At the PBE+U level, MnNb₆O₁₈Tl₂ (P3̄m1, No. 164) shows a largest spin moment on one atom of 3.000 μB.

At the DFT-LDA level, Ba2TiRuO6 (P4/mmm) (-0.5% biaxial strain in the (001) plane) (remark: doubtful) shows a largest spin moment on one atom of 0.000 μB.

At the DFT (PBEsol) level, FeLa₂O₆Sc (R3̄, No. 148) (pressurized to 20 GPa) shows a largest spin moment on one atom of 0.898 μB.

At the DFT (PBEsol) level, lacunar spinel GaMo₄Se₈ shows a largest spin moment on one atom of 0.138 μB.

At the r2SCAN meta-GGA level, CsSrVO4 (P212121) shows a largest spin moment on one atom of 0.000 μB.

According to DFT (PBE), AlCo₄Fe₂Ge (P4/nmm, No. 129) has a largest spin moment on one atom of 2.857 μB.

According to PBE+U, F₁₂FeP₂ (I4̄2d, No. 122) has a largest spin moment on one atom of 3.810 μB.

According to PBE+U, Fe₆GeO₈ (Cc, No. 9) has a largest spin moment on one atom of 3.710 μB.

When unstrained MnS (α, Fm-3m) is measured, the ordered moment is 5 μB (for Mn, low temperature, neutron diffraction). According to PBE+U, MnS (R3̄m, No. 166) ((0001)-plane biaxial strain: -1.2%) has a largest spin moment on one atom of 4.483 μB.

At the HSE06 hybrid DFT level, Cr₂KLaO₆ (P4/mmm, No. 123) shows a largest spin moment on one atom of 1.773 μB.

According to PBE+U, BiCrTiO5 (C2/m) has a largest spin moment on one atom of 2.930 μB.

According to PBE+U, CoGd₂In₈ (P4/mmm, No. 123) has a largest spin moment on one atom of 6.940 μB.

Experiment gives unstrained CrSBr (orthorhombic FeOCl-type, Pmmn) an ordered moment of 3.09 μB (for Cr, 1.8 K, neutron powder diffraction). At the rev-vdW-DF2 level, CrSBr (Pmmn) (+1.6% uniaxial strain along [001], other dimensions held) shows a largest spin moment on one atom of 2.887 μB, an energy relative to the unstrained cell of 0.238 meV/atom and a uniaxial stress, positive in tension of 0.345 GPa.

At the DFT (PBE) level, Ga₃Ni₁₂Sn (P4/mmm, No. 123) shows a largest spin moment on one atom of 0.300 μB.

According to HSEsol, gamma-LiO₅V₂ has a largest spin moment on one atom of 0.982 μB.

At the LAK level, O₄TaV (P2₁/c, No. 14) (at the lattice parameters of TaNbO₄) shows a largest spin moment on one atom of 1.812 μB.